Simulation summary

We ran r2SCAN+U on Cs3Cr2Cl7F2 in #8 and found that its maximum local moment m_max is 2.32 μ_B, its μ0M is 0.00 T and its min(E_non-FM) − EFM is -2 meV per magnetic atom.
We ran DFT (r2SCAN) on LaOs3B2 in P6/mmm and found that its density is 14.64 g cm⁻³, its energy above the convex hull of competing phases is 142 meV per atom, its E_coh per atom is 7.07 eV atom⁻¹ and its N(EF) is 0.56 per eV per atom.
We ran DFT (r2SCAN) on LiScSn in #194 (spin polarisation off) and found that its formation energy from the elements is -0.64 eV atom⁻¹.
When NH4I7 in R3m is calculated with DFT (r2SCAN), the formation energy from the elements is -0.17 eV atom⁻¹.
When MgSn2F6 in #14 is calculated with DFT (r2SCAN), the computed direct band gap is 4.66 eV.
We ran r2SCAN+rVV10 on Ti3Br8 in #5 and found that its maximum local moment m_max is 1.11 μ_B, its μ0M is 0.00 T and its min(E_non-FM) − EFM is -17 meV per magnetic atom.
We ran r2SCAN+U on CuMnCrO4 in Imma and found that its density is 5.40 g cm⁻³ and its N(EF) is 0.09 per eV per atom.
We ran hybrid DFT (HSE06) on K2Pt in #194 and found that its computed bandgap is 1.74 eV.
We ran DFT (r2SCAN) on UPt2GaSi in #129 and found that its density is 13.27 g cm⁻³, its energy above the convex hull of competing phases is 30 meV per atom, its E_coh per atom is 5.74 eV atom⁻¹ and its N(EF) is 0.58 per eV per atom.
When LiScPb in P63/mmc is calculated with DFT (r2SCAN), the density is 6.88 g cm⁻³, the E_coh per atom is 3.35 eV atom⁻¹ and the N(EF) is 0.283 per eV per atom.
We ran DFT (r2SCAN) on ScMg2Ni7B2 in #166 and found that its density is 6.23 g cm⁻³, its energy above the convex hull of competing phases is -27 meV per atom, its E_coh per atom is 4.78 eV atom⁻¹ and its N(EF) is 0.33 per eV per atom.
When Ac2Cu2O5 in #63 is calculated with DFT (r2SCAN), the formation energy from the elements is -2.35 eV atom⁻¹.
When cubic Laves phase ZrCo2 (spin polarisation off) is calculated with DFT (PBE), the formation energy from the elements is -0.33 eV atom⁻¹. When ZrCo2 (Fd-3m) is measured, the formation enthalpy is -107 kJ/mol, or -0.371 eV/atom (298 K, direct synthesis calorimetry).
When ThTiO4 in #88 is calculated with DFT (r2SCAN), the formation energy from the elements is -3.74 eV atom⁻¹.
When LaNi2Be3 in P6/mmm is calculated with DFT (r2SCAN), the shear modulus μ is 41 GPa and the modulus of elasticity is 109 GPa.
We ran DFT (r2SCAN) on SnNbS3 in #14 and found that its computed bandgap is 0.00 eV.
We ran r2SCAN+U on MnOF2 in #15 and found that its net spin moment is 0.75 μB/atom.
We ran DFT (r2SCAN) on Na2GeTeO6 in #146 and found that its density is 4.74 g cm⁻³, its energy above the convex hull of competing phases is -44 meV per atom and its E_coh per atom is 4.22 eV atom⁻¹.
We ran DFT (r2SCAN) on LuNi2RhB2 in #74 and found that its bulk modulus B is 222 GPa.
We ran DFT (r2SCAN) on NaYb2F5 in #55 and found that its V/N is 12.9 Å3/atom.
When CsLaS2 in #166 is calculated with r2SCAN+rVV10, the formation energy from the elements is -2.20 eV atom⁻¹.
When TaFeGe in #38 is calculated with DFT (r2SCAN), the V/N is 14.5 Å3/atom.
When K2CrCl6 in #225 is calculated with r2SCAN+U (remark: the magnetic order is undecided), the maximum local moment m_max is 2.06 μ_B, the μ0M is 0.10 T and the min(E_non-FM) − EFM is 2 meV per magnetic atom.
We ran DFT (r2SCAN) on Na2PuF6 in #147 and found that its density is 5.93 g cm⁻³, its energy above the convex hull of competing phases is -45 meV per atom and its E_coh per atom is 4.74 eV atom⁻¹.
We ran DFT (r2SCAN) on YMnV2O6 in #26 (remark: the magnetic order is undecided) and found that its net spin moment is 0.00 μB/atom.
When TlCu(SeO4)(OH) in #11 is calculated with r2SCAN+rVV10, the computed bandgap is 1.53 eV.
When Li2Sm2CS2 in #166 is calculated with DFT (PBE) (remark: 4f levels left out), the computed direct band gap is 0.48 eV.
When Na2Li3AuS3 in Aem2 is calculated with DFT (r2SCAN), the electronic contribution to the dielectric constant from r2SCAN is 4.49.
When Ba2BiInSe5 in #36 is calculated with r2SCAN+rVV10, the density is 6.04 g cm⁻³, the energy above the convex hull of competing phases is -24 meV per atom and the E_coh per atom is 4.03 eV atom⁻¹. In the lab, it shows a density of 6.049 g/cm³ (single crystal, 293 K, X-ray density, single-crystal X-ray diffraction).
When AuPH in #15 is calculated with DFT (r2SCAN), the V/N is 30.9 Å3/atom.
We ran r2SCAN+D4 on ZrNb2Te6 in #162 and found that its formation energy from the elements is -0.67 eV atom⁻¹.
We ran DFT (r2SCAN) on Gd2NiSnO6 in #14 and found that its bulk modulus B is 174 GPa.